- rocksalt SnSe, (110) facet, thickness t = 12.6 Å: revTPSS ionization energy 4.41 eV; vs expt.: SnSe (orthorhombic (GeS-type, Pnma)): ionisation energy = 4.92 eV ((100) face, XPS secondary cut-off)
- hexagonal Gd2O3, (0001) facet, thickness t = 5.8 Å: DFT (PBEsol) ionization energy 5.86 eV
- WMoSSe3 (space group P2/m), sheet, 1 layer: r²SCAN+D3(BJ) (remark: doubtful) ionization energy 5.40 eV
- YAuO2 (space group P6_3/mmc), (10-10) facet, thickness t = 12.2 Å: r2SCAN meta-GGA ionization energy 5.63 eV
- AgZnGaSe3 (space group Cm), (010) facet, thickness t = 4.0 Å: PBEsol+D3(BJ) ionization energy 5.53 eV
- CdI2 (space group R-3m), two-dimensional crystal, number of layers: 4: DFT-LDA ionization energy 6.34 eV
- Ba2Ti3Se8 (space group C2/m), (110) facet, thickness t = 19.8 Å: r2SCAN meta-GGA ionization energy 4.69 eV
- Li2CeN2 (space group P-3m1), (10-11) facet, thickness t = 10.7 Å: DFT (PBEsol) ionization energy 3.22 eV
- In2TeS, two-dimensional crystal: r2SCAN meta-GGA (remark: doubtful) ionization energy 5.94 eV
- Ga2Ge2O7 (space group C2/m), (010) surface, 12.8 Å film: HSE12 ionization energy 9.43 eV
- InGaSTe (space group P-3m1), sheet, 1 layer: DFT-LDA (remark: doubtful) ionization energy 5.24 eV
- TeAsCl (space group P6_3mc), two-dimensional crystal, number of layers: 2: HISS (remark: doubtful) ionization energy 7.91 eV
- InAlPAs (space group Pmn2_1), (100) facet, thickness t = 6.1 Å: HSE06@PBE ionization energy 5.80 eV
- AgBiF4 (space group P4/mmm), (101) facet, thickness t = 13.0 Å: HSE06 hybrid DFT ionization energy 7.71 eV
- InGaSe3 (space group P2_1/m), two-dimensional crystal, number of layers: 4: HSE12 ionization energy 6.73 eV
- MgSiPAs (space group Cc), (010) facet, thickness t = 16.5 Å: SCAN ionization energy 5.50 eV
- MgCd3STe3 (space group R3m), (11-20) facet, thickness t = 11.2 Å: HISS ionization energy 6.25 eV
- CdSn5O6 (space group Pm), two-dimensional crystal, number of layers: 2: r²SCAN+D3(BJ) (remark: doubtful) ionization energy 3.96 eV
- InGa2P2Sb (space group Cm), (010) surface, 6.2 Å film: PBEsol+D3 ionization energy 5.17 eV
- Sb2S3, neutral antimony vacancy (3-fold site) in a sheet, 30-site supercell: HSE03 (remark: doubtful) ionization energy 5.96 eV
- HfSSe, neutral selenium on the hafnium site (next to 2 S and 4 Se) in a sheet, 36-site supercell: DFT (PBEsol) ionization energy 5.90 eV
- WMo4S5Se5 (space group Cm), two-dimensional crystal, 1-layer-thick film: optB88-vdW (remark: doubtful) ionization energy 5.81 eV
- FrAuI2Cl (space group I4/mmm), (100) facet, thickness t = 16.2 Å: HISS ionization energy 6.80 eV
- LaCoN3 (space group C2/m), (010) facet, thickness t = 4.0 Å: HSE06 hybrid DFT ionization energy 3.70 eV
- half-Heusler TiIrAs, (110) facet, thickness t = 6.2 Å: HSE06 hybrid DFT ionization energy 4.28 eV
- NaAsS2 (space group C2/c), (100) facet, thickness t = 13.2 Å: r²SCAN+rVV10 ionization energy 5.16 eV
- LaAs2 (space group P2_1/c), (001) facet, thickness t = 5.1 Å: HSE06 hybrid DFT ionization energy 3.49 eV
- PbRuTeO6 (space group P312), (11-20) facet, thickness t = 10.5 Å: HSE03 ionization energy 6.09 eV
- SnHgS2 (space group P-3m1), (11-20) facet, thickness t = 9.1 Å: rev-vdW-DF2 ionization energy 5.41 eV
- BaSrZnP2 (space group Cmc2_1), (100) facet, thickness t = 8.5 Å: HSE06 hybrid DFT ionization energy 3.46 eV
- Bi3InSb2Te9, sheet: DFT (PBEsol) (remark: doubtful) ionization energy 5.17 eV
- SnI2O6F2, sheet: HLE16 ionization energy 9.37 eV